DFT results

[PBEsol+D3] Au2CdSiSe2Te2 (C2, #5): mean electron mass = 0.20 electron masses
[LDA] Sn2Ge3SeTe4 (Imm2): theoretical band gap = 0.00 eV
[PBEsol] ordered TaW0.5Mo1.5 (Amm2, #38): volume = 16.1 Å³ per atom
[r²SCAN] Co4Si (I4/m), -0.5% uniaxial strain along [001]: mean transverse strain = 0.174 %
[PBEsol] MgCdZnO3 (P-3m1, #164): volume = 10.6 Å³ per atom
[r²SCAN] CoBiTe (Pmn21): density = 9.826 g/cm³, mean distance to the nearest neighbour = 2.566 Å, lattice constant a = 3.910 Å, lattice constant b = 5.383 Å, lattice constant c = 6.351 Å, mean distance from the Co site to its 6 nearest neighbours = 2.603 Å
[SevenNet-l3i5 (machine-learned potential)] Y2CrN (R-3m, #166), biaxially strained by +3% in the (0001) plane: volume = 21.0 Å³ per atom
[GW (G₀W₀@r²SCAN)] K2NbSbO6 (Fm-3m), on the lattice of K2NbBiO6: theoretical band gap = 3.25 eV
[PET-OMat-S (machine-learned potential)] InGeGaTe3 (I4mm, #107), biaxially strained by +2% in the (100) plane: lowest optical phonon at the zone centre (negative if imaginary) = -71.64 cm⁻¹
[PET-MAD-S 1.6 (machine-learned potential)] Ca2Ag8ZnHg (P-6m2), on the lattice of Sr2Ag8ZnHg: lowest optical phonon at the zone centre (negative if imaginary) = 25.22 cm⁻¹
[HSE06] LuMnNO (P4/mmm, #123) (remark: not the ground state): net moment = 1.25 μB per atom
[LDA+SOC] MgCeSn (I4/mmm, #139), under biaxial strain of +3% in the (100) plane, other dimensions fixed: density of states within about 0.2 eV of the Fermi level = 3.555 states/eV per atom, largest spin moment on one atom = 0.721 μB, largest orbital moment on one atom, in size = 0.943 μB [experiment: unstrained MgCeSn (Pnma): ordered moment 1.45 μB (for Ce, 2 K, neutron powder diffraction)]
[r²SCAN] Ca3Cd2Cu2As4 (P-3m1, #164): hole mass (harmonic mean over directions) = 0.122 m_e
[HSE06] AuHg2AlS4 (I-42m): theoretical smallest direct gap = 0.945 eV
[HSE03] Zr6AlGa2C3 (C2/m): density of states within about 0.4 eV of the Fermi level = 0.300 states/eV per atom, energy of mixing from Zr2GaC and Zr2AlC in the R-3m structure = 3.000 meV/atom
[PBEsol] Zr2NiAu (P4mm): elastic constant C13 = 115.7 GPa, elastic constant C33 = 198.8 GPa, elastic constant C44 = 65.36 GPa, Drude plasma energy (mean over directions) = 4.141 eV, Drude plasma energy (in the basal plane) = 4.169 eV, Drude plasma energy (along c) = 4.083 eV
[sX-LDA] GeSbSe3 (R-3, #148): theoretical band gap = 0.37 eV
[HSE06] ordered Mg0.25Cd0.75S (R3m, #160): lowest optical phonon at the zone centre (negative if imaginary) = 36.43 cm⁻¹
[LDA] Ga2Al2As3Sb (Fmm2): volume = 23.6 Å³ per atom
[r²SCAN] ScCa2BiO6 (R3, #146), under +1.12% shear between [0001] and [11-20]: theoretical smallest direct gap = 2.870 eV
[PBEsol] Ti3Fe6InGa2 (Immm, #71): volume = 12.4 Å³ per atom
[OFR2] Ni6BSi2 (P-62m, #189): density of states within about 0.2 eV of the Fermi level = 0.454 states/eV per atom
[MACE-MPA-0 (machine-learned potential)] HfTa2Ge2Si4 (C222, #21): shear modulus (Hill average) = 119.2 GPa, Young's modulus (Hill average) = 296.8 GPa, Poisson's ratio (Hill average) = 0.244, longitudinal speed of sound in a polycrystal = 6.094 km/s, transverse speed of sound in a polycrystal = 3.544 km/s, elastic Debye temperature = 469.4 K
[r²SCAN] LuGaB2O6 (R-3, #148): volume = 9.9 Å³ per atom